Simulation summary

| Crystal | Symmetry | experiment | Functional | Remark | Result |
|---|---|---|---|---|---|
| α-MoSi2 | - | a = 3.202 Å | PBE+D3 | - | a 3.179 Å; unit cell dimension c 7.795 Å |
| PtCu3 | Pm-3m | a = 3.682 Å (ordered Cu3Au type) | HSEsol | - | a 3.669 Å |
| B1 CsH | - | a = 6.376 Å (rock salt, X-ray diffraction) | vdW-DF3-opt2 | - | a 6.278 Å |
| 1T-PdTe2 | - | a = 4.037, c = 5.132 Å (merenskyite) | HSE06+D3 | - | a 4.001 Å; unit cell dimension c 4.916 Å |
| GdAlO3 perovskite | - | a = 5.29, b = 7.44, c = 5.25 Å (powder XRD, on the paper's own axes) | LDA | - | a 5.250 Å; lattice parameter b 7.352 Å; unit cell dimension c 5.181 Å |
| KYbSiS4 | P2_1 | a = 6.316, b = 6.557, c = 8.571 Å (single crystal, 298 K, single-crystal X-ray diffraction, on the paper's own axes) | r2SCAN | in a magnetic state that probably isn't this functional's lowest, since another run in it finds one of lower formation energy | a 6.463 Å; lattice parameter b 6.610 Å; unit cell dimension c 8.580 Å; β 107.39 deg |
| C40 CrSi2 | P6222 | a = 4.422 Å | r²SCAN+D3 | - | a 4.341 Å; unit cell dimension c 6.283 Å |
| YFe3 | R-3m | a = 5.133, c = 24.6 Å (PuNi3 type) | r²SCAN+rVV10 | - | a 5.164 Å; unit cell dimension c 24.281 Å |
| orthorhombic LiGaS2 | - | a = 6.516, b = 7.864, c = 6.221 Å (powder X-ray diffraction, on the paper's own axes) | r²SCAN+D4 | - | a 6.502 Å; lattice parameter b 7.826 Å; unit cell dimension c 6.215 Å |
| Sc3CrO6 | R-3 | a = 8.82, c = 10.22 Å | vdW-DF2 | - | a 8.948 Å; unit cell dimension c 10.419 Å |
| Tl3CuNb2Se12 | P2_1/c | - | RPBE | it relaxed far from the starting structure | a 10.659 Å; lattice parameter b 16.378 Å; unit cell dimension c 19.461 Å; β 123.41 deg |
| monoclinic TlGaSe2 | C2/c | a = 10.772, b = 10.771, c = 15.636 Å (monoclinic layered, literature crystal structure, on the paper's own axes) | PBEsol | - | a 10.746 Å; lattice parameter b 10.730 Å; unit cell dimension c 15.526 Å; β 100.42 deg |